Calculated properties

Formula	Space group	Functional	Average volume per atom [Å3/atom]	expt.
monoclinic SrLaAlO4	C2/m, No. 12	r2SCAN	12.7	-
rhombohedral Y2Zr5N8	R-3m, No. 166	r2SCAN	12.9	-
orthorhombic CsGaCl4	Pnma, No. 62	r2SCAN+rVV10	31.4	volume 31.91 Å³/atom (diffraction)
ZnInAsTe	R3m	r2SCAN+rVV10	28.2	-